Simulation summary

When wurtzite BeTe in P63mc (-2.4% biaxial strain in the (0001) plane) is calculated with GLLB-SC, the calculated direct band gap is 4.203 eV. In the lab, unstrained BeTe (F-43m) shows a smallest direct gap of 4.1 eV (298 K).
When GaAl₃As₄ in Amm2 (+1.2% biaxial strain in the (100) plane) is calculated with GW (G₀W₀@PBE), the calculated direct band gap is 1.795 eV. In experiments on unstrained Ga0.25Al0.75As (alloy, F-43m), the smallest direct gap is 2.42 eV (300 K, Schottky barrier photoresponse).
We ran HSE06@PBE on SnSiO₄ in Cc (+2.4% uniaxial strain along [010]) and found that its calculated direct band gap is 5.080 eV.
When In4Ga2P3As3 in Cm (+3.6% shear strain between [001] and [010]) is calculated with HSE06+D3(BJ), the calculated direct band gap is 0.958 eV.
When SrCN₂ in R3̄m (on the lattice of CaCN2) is calculated with HSE06@PBE, the calculated direct band gap is 5.471 eV.
We ran LDA on Pb₂SSe in R3m and found that its calculated direct band gap is 1.077 eV. When PbS0.5Se0.5 (alloy, Fm-3m) is measured, the band gap is 0.33 eV (300 K).
When In₃GaN₄ in Pm is calculated with r²SCAN, the calculated direct band gap is 0.218 eV.
When ZnIn2Te4 in I-4 (at 6 GPa) is calculated with PBEsol, the calculated direct band gap is 0.584 eV. As measured, ZnIn2Te4 (I-4) at ambient pressure has a smallest direct gap of 1.87 eV (reflectivity).